First-principles data

Mg4ZnO5 (I4/m), temperature: 300
functional: r²SCAN+rVV10
lattice thermal conductivity in its best direction at 300 K by the Boltzmann equation in r2SCAN: 20.32 W/(m K)
mean lattice thermal conductivity with one isotope of each element at 300 K by the Boltzmann equation in r2SCAN: 20.69 W/(m K)
share of the heat-carrying phonons' scattering that is by four-phonon collisions at 300 K by the Boltzmann equation in r2SCAN: 6.8 %
free path beyond which half of the heat is carried at 300 K by the Boltzmann equation in r2SCAN: 99.4 nm
lattice thermal conductivity along a at 300 K by the Boltzmann equation in r2SCAN: 19.78 W/(m K)
lattice thermal conductivity along b at 300 K by the Boltzmann equation in r2SCAN: 19.78 W/(m K)

Sr4CaO5 (I4/m)
functional: DFT-r2SCAN
lattice thermal conductivity in its best direction at 300 K by the Boltzmann equation in r2SCAN: 6.60 W/(m K)

GaAl4Sb5 (R3m), temperature: 300
functional: r²SCAN+rVV10
lattice thermal conductivity in its best direction at 300 K by the Boltzmann equation in r2SCAN: 41.99 W/(m K)
mean lattice thermal conductivity with one isotope of each element at 300 K by the Boltzmann equation in r2SCAN: 38.58 W/(m K)
share of the heat-carrying phonons' scattering that is by four-phonon collisions at 300 K by the Boltzmann equation in r2SCAN: 17.6 %
free path beyond which half of the heat is carried at 300 K by the Boltzmann equation in r2SCAN: 465.9 nm
lattice thermal conductivity along a at 300 K by the Boltzmann equation in r2SCAN: 41.99 W/(m K)
lattice thermal conductivity along b at 300 K by the Boltzmann equation in r2SCAN: 41.99 W/(m K)

chalcopyrite CuGaS2, temperature: 300
functional: r²SCAN+rVV10
lattice thermal conductivity in its best direction at 300 K by the Boltzmann equation in r2SCAN: 13.50 W/(m K)
mean lattice thermal conductivity with one isotope of each element at 300 K by the Boltzmann equation in r2SCAN: 12.57 W/(m K)
share of the heat-carrying phonons' scattering that is by four-phonon collisions at 300 K by the Boltzmann equation in r2SCAN: 14.7 %
free path beyond which half of the heat is carried at 300 K by the Boltzmann equation in r2SCAN: 224.9 nm
lattice thermal conductivity along a at 300 K by the Boltzmann equation in r2SCAN: 11.97 W/(m K)
lattice thermal conductivity along b at 300 K by the Boltzmann equation in r2SCAN: 11.97 W/(m K)
measured: thermal conductivity = 9.3 W/(m K) (295 K)

Ag2BeSnS4 (I-4), temperature: 300, grain: 20
functional: DFT-r2SCAN
lattice thermal conductivity in its best direction at 300 K by the Boltzmann equation in r2SCAN: 1.06 W/(m K)
mean lattice thermal conductivity with one isotope of each element at 300 K by the Boltzmann equation in r2SCAN: 0.97 W/(m K)
share of the heat-carrying phonons' scattering that is by four-phonon collisions at 300 K by the Boltzmann equation in r2SCAN: 31.9 %
free path beyond which half of the heat is carried at 300 K by the Boltzmann equation in r2SCAN: 15.5 nm
lattice thermal conductivity along a at 300 K by the Boltzmann equation in r2SCAN: 1.06 W/(m K)
lattice thermal conductivity along b at 300 K by the Boltzmann equation in r2SCAN: 1.06 W/(m K)

scheelite-type LuVO4
functional: DFT-r2SCAN
lattice thermal conductivity in its best direction at 300 K by the Boltzmann equation in r2SCAN: 6.73 W/(m K)
rise in the lattice thermal conductivity in r2SCAN at 300 K with one isotope of each element: 0.05 %

wolframite InTaO4 (P2/c)
functional: DFT-r2SCAN
lattice thermal conductivity in its best direction at 300 K by the Boltzmann equation in r2SCAN: 16.04 W/(m K)
rise in the lattice thermal conductivity in r2SCAN at 300 K with one isotope of each element: 0.08 %

Na2ZrS3 (C2/m)
functional: r²SCAN+rVV10
lattice thermal conductivity in its best direction at 300 K by the Boltzmann equation in r2SCAN: 3.08 W/(m K)

Co2VAl (Fm-3m), temperature: 300
functional: DFT-r2SCAN
remark: without scattering by electrons or spins; metallic, and in good metals electrons carry most of the heat; the lattice part leaves out scattering by electrons, so may be too high
lattice thermal conductivity in its best direction at 300 K by the Boltzmann equation in r2SCAN: 40.53 W/(m K)
mean lattice thermal conductivity with one isotope of each element at 300 K by the Boltzmann equation in r2SCAN: 40.54 W/(m K)
lattice thermal conductivity along a at 300 K by the Boltzmann equation in r2SCAN: 40.53 W/(m K)
lattice thermal conductivity along b at 300 K by the Boltzmann equation in r2SCAN: 40.53 W/(m K)
lattice thermal conductivity along c at 300 K by the Boltzmann equation in r2SCAN: 40.53 W/(m K)

AgCd2AlTe4 (I-42m)
functional: r²SCAN+rVV10
lattice thermal conductivity in its best direction at 300 K by the Boltzmann equation in r2SCAN: 2.11 W/(m K)

Ge2SeS (P21/m)
functional: r²SCAN+rVV10
lattice thermal conductivity in its best direction at 300 K by the Boltzmann equation in r2SCAN: 8.35 W/(m K)

BaCu2GeS4 (P3_121)
functional: DFT-r2SCAN
lattice thermal conductivity in its best direction at 300 K by the Boltzmann equation in r2SCAN: 1.86 W/(m K)

Ge3AsP2 (C2/m)
functional: r²SCAN+rVV10
lattice thermal conductivity in its best direction at 300 K by the Boltzmann equation in r2SCAN: 38.88 W/(m K)

InGa2AlO6 (C2/c)
functional: DFT-r2SCAN
lattice thermal conductivity in its best direction at 300 K by the Boltzmann equation in r2SCAN: 16.79 W/(m K)

AcN (P63mc)
functional: DFT-r2SCAN
lattice thermal conductivity in its best direction at 300 K by the Boltzmann equation in r2SCAN: 31.66 W/(m K)
rise in the lattice thermal conductivity in r2SCAN at 300 K with one isotope of each element: 0.1 %

In2GeTe (I-42d)
functional: r²SCAN+rVV10
lattice thermal conductivity in its best direction at 300 K by the Boltzmann equation in r2SCAN: 5.66 W/(m K)

AgZn2AlTe4 (I-42m)
functional: r²SCAN+rVV10
lattice thermal conductivity in its best direction at 300 K by the Boltzmann equation in r2SCAN: 4.65 W/(m K)

CuCdAlS3 (Cm)
functional: DFT-r2SCAN
lattice thermal conductivity in its best direction at 300 K by the Boltzmann equation in r2SCAN: 6.88 W/(m K)

LaRhTeO6 (P-31c)
functional: DFT-r2SCAN
lattice thermal conductivity in its best direction at 300 K by the Boltzmann equation in r2SCAN: 8.87 W/(m K)

CuAlP2Se6 (R3)
functional: r²SCAN+rVV10
lattice thermal conductivity in its best direction at 300 K by the Boltzmann equation in r2SCAN: 2.74 W/(m K)

BeAl2SiN4 (I-42m)
functional: DFT-r2SCAN
lattice thermal conductivity in its best direction at 300 K by the Boltzmann equation in r2SCAN: 118.37 W/(m K)

In2Si2O7 (P21/c)
functional: DFT-r2SCAN
lattice thermal conductivity in its best direction at 300 K by the Boltzmann equation in r2SCAN: 8.11 W/(m K)

Ga4GeSb2Te (I-4), temperature: 300
functional: r²SCAN+rVV10
lattice thermal conductivity in its best direction at 300 K by the Boltzmann equation in r2SCAN: 14.03 W/(m K)
mean lattice thermal conductivity with one isotope of each element at 300 K by the Boltzmann equation in r2SCAN: 13.63 W/(m K)
share of the heat-carrying phonons' scattering that is by four-phonon collisions at 300 K by the Boltzmann equation in r2SCAN: 10.6 %
free path beyond which half of the heat is carried at 300 K by the Boltzmann equation in r2SCAN: 125.2 nm
lattice thermal conductivity along a at 300 K by the Boltzmann equation in r2SCAN: 14.03 W/(m K)
lattice thermal conductivity along b at 300 K by the Boltzmann equation in r2SCAN: 14.03 W/(m K)

Sr6HfO8 (Fm-3m)
functional: DFT-r2SCAN
lattice thermal conductivity in its best direction at 300 K by the Boltzmann equation in r2SCAN: 4.83 W/(m K)